Calculated properties

Pd2 Se3 in R3̄m, No. 166 (at p = 1 GPa) was studied in HSEsol, where its density of states within about 0.2 eV of the Fermi level equals 0.430 states/eV per atom.
Within PET-OMAD-S (machine-learned potential), V4PbSiN2 in P2/m is found to have a volume of 12.4 Å³/atom.
Au1 Ba1 Mg1 in P4/nmm, No. 129 was studied in LDA, where its density of states within about 0.2 eV of the Fermi level equals 0.707 states/eV per atom.
Experimentally, unstrained VSe (P63/mmc) has a volume of 16.59 Å³/atom (diffraction). VSe in Cmcm (+3% uniaxial strain along [010]) was studied in PBEsol, where its volume equals 17.0 Å³/atom.
Within SCAN, Ba1 Sn1 in P6₃/mmc, No. 194 (at the lattice parameters of BaBi) is found to have a computed band gap of 0.00 eV.
Within MS2, Ag1 Cd1 Y2 in P4/mmm, No. 123 is found to have a density of states within about 0.2 eV of the Fermi level of 0.797 states/eV per atom and a mean Fermi velocity of 3.569 10⁵ m/s.
Bi6 Ga5 In2 P1 in R3m, No. 160 was studied in r2SCAN, where its volume equals 32.1 Å³/atom.
I3 Ru1 in P6₃/mcm, No. 193 (+4.5% shear, axes [0001] and [11̄00]) was studied in HSE06+D3(BJ), where its computed band gap equals 0.00 eV.
Within PBEsol, Co2CuAl in P4/mmm is found to have a density of 7.858 g/cm³, a mean distance to the nearest neighbour of 2.428 Å, a lattice constant a of 3.938 Å, a lattice constant c of 2.840 Å and a mean distance from the Co site to its 8 nearest neighbours of 2.428 Å.
TiVCr2N4 in Pmm2 was studied in r2SCAN (remark: doubtful), where its density of states within about 0.2 eV of the Fermi level equals 0.273 states/eV per atom, its spin polarisation near the Fermi level equals -77.13 % and its largest spin moment on one atom equals 2.557 μB.
Within HSE06, Br4 Cd1 Na2 in Cmmm, No. 65 is found to have a computed smallest direct gap of 4.392 eV and a median energy of the optical transitions of 9.495 eV.
Within HSE06, Fe1 Ir2 Mo1 in P4/mmm, No. 123 is found to have a volume of 13.3 Å³/atom.
Ag1 Au2 Cd2 Mg1 Y3 in Ama2, No. 40 was studied in r2SCAN+rVV10, where its formation energy equals -0.63 eV/atom.
C₈H₄Cl₂N₂ in C2/c, No. 15 was studied in PBEsol0, where its computed band gap equals 4.15 eV.
In experiments on unstrained Fe3Al (Fm-3m), the saturation moment per atom is 1.3 μB. D03-ordered Fe₃Al (under uniaxial strain of -1.2% in the [111] direction) was studied in PBEsol+SOC, where its net magnetic moment equals 1.43 μB/atom.
Within PBEsol+SOC, Co4Rh in I4/m (at 8 GPa) is found to have a net magnetic moment of 1.42 μB/atom.